First-principles data

- Rb2Ra2V3F12 in P-3m1: r²SCAN+rVV10 (remark: the magnetic order is undecided) largest atomic moment 2.11 μB, magnetisation 0.00 T, lead of parallel spins over the best other order -278 meV per magnetic atom
- SnNb3S6 in R-3m, no. 166: r²SCAN largest atomic moment 0.07 μB, magnetisation 0.01 T, size of the spin polarisation at Fermi level 0.0 %
- Mn5Ni7Cu4Ge4 in C2: r²SCAN theoretical band gap 0.00 eV
- NaAlO2 in P63/mmc, no. 194: r²SCAN shear modulus 99 GPa, Young's modulus 243 GPa
- RbVF3 in Pm-3m, no. 221: r²SCAN+U+rVV10 formation energy -3.09 eV per atom
- AgTcCl6 in Pc, no. 7: r²SCAN+rVV10 formation energy -0.88 eV per atom
- YPt4Be4 in P4/nmm, no. 129: PBEsol formation energy -0.87 eV per atom
- PbSeO3 in R3m, no. 160: PBE formation energy -1.00 eV per atom [measured: PbSeO3 (P21/m): formation enthalpy = -532.08 kJ/mol (single crystal, 298 K, solution calorimetry)]
- BeV2O4 in Fd-3m: PBE largest atomic moment 1.07 μB, magnetisation 0.00 T, size of the spin polarisation at Fermi level 0.0 %, lead of parallel spins over the best other order -61 meV per magnetic atom
- UMn2Si2 in I4/mmm, no. 139: r²SCAN volume 16.6 Å³ per atom [measured: volume = 15.75 Å³/atom (diffraction)]
- TlSiTe2 in C2/m, no. 12, spin polarisation off: r²SCAN density 5.63 g/cm³, cohesive energy 3.02 eV/atom
- Fe3CrO6 in Pc, no. 7, transition: Néel: r²SCAN+U linear response mean-field Néel temperature by linear response 850 K, Curie-Weiss temperature by linear response -805 K, magnon bandwidth by linear response 103 meV, magnon speed by linear response 26.9 km/s
- Ca2FeP2 in Ibam: PBE net magnetic moment 0.00 μB per atom
- Li5Nd4LuSe2S8 in R-3m, (0001) surface, another cut: r²SCAN (remark: may be polar) surface energy 1.02 J/m²
- FeCo7 in Fm-3m, no. 225: r²SCAN density 8.87 g/cm³, energy above competing phases 43 meV/atom, cohesive energy 4.73 eV/atom, states at Fermi level 0.60 per eV per atom
- GdNiSi3 in Cmmm, no. 65: PBE bulk modulus 117 GPa
- Rb3Pt2Au5 in Cmmm: r²SCAN net magnetic moment 0.00 μB per atom
- LuHfHO3 in R3m, no. 160: HSE06 theoretical band gap 5.43 eV
- Cs2CrCl4 in Cmce: r²SCAN volume 32.2 Å³ per atom
- 1T-ZrS2: HSE06 theoretical band gap 1.67 eV [measured: band gap = 1.7 eV (1T)]
- CaMnNI in P-3m1, no. 164: r²SCAN+rVV10 density 4.75 g/cm³, energy above competing phases 208 meV/atom, cohesive energy 3.97 eV/atom
- Fe2Cr4TeS7 in R3m, no. 160: r²SCAN net magnetic moment 0.29 μB per atom
- Hf3Se2S4 in P-3m1, no. 164: r²SCAN+rVV10 density 6.51 g/cm³, energy above competing phases 6 meV/atom, cohesive energy 5.91 eV/atom
- K3Au3Sb2 in R-3m, no. 166: HSEsol formation energy -0.48 eV per atom
- LaHg in Cmcm, no. 63: r²SCAN density 9.24 g/cm³, energy above competing phases 24 meV/atom, cohesive energy 2.75 eV/atom, states at Fermi level 0.83 per eV per atom
- NbSbO4F2 in Ima2: PET-OMAD, Reuss's bound at 300 K (on a structure that the potential relaxed and DFT didn't) Reuss bulk modulus at 300 K by a learned potential 73 GPa
- BaLa2O4 in Cc, no. 9: r²SCAN+rVV10 density 6.58 g/cm³, energy above competing phases 68 meV/atom, cohesive energy 6.58 eV/atom
- TaIrSi in F-43m, no. 216: r²SCAN formation energy -0.83 eV per atom
- MgBe2F6 in I-42m, no. 121: HSE06 theoretical band gap 9.37 eV
- Cs2CoCrS4 in C2/m: r²SCAN+rVV10 lead of the lowest order, collinear or not, over parallel spins 147 meV per magnetic atom
- KCO2F in P21/m, no. 11: PBE0 volume 17.2 Å³ per atom
- Hf3Ni2PtAl3 in P-62m, no. 189: r²SCAN density 10.63 g/cm³, energy above competing phases 5 meV/atom, cohesive energy 5.80 eV/atom, states at Fermi level 0.28 per eV per atom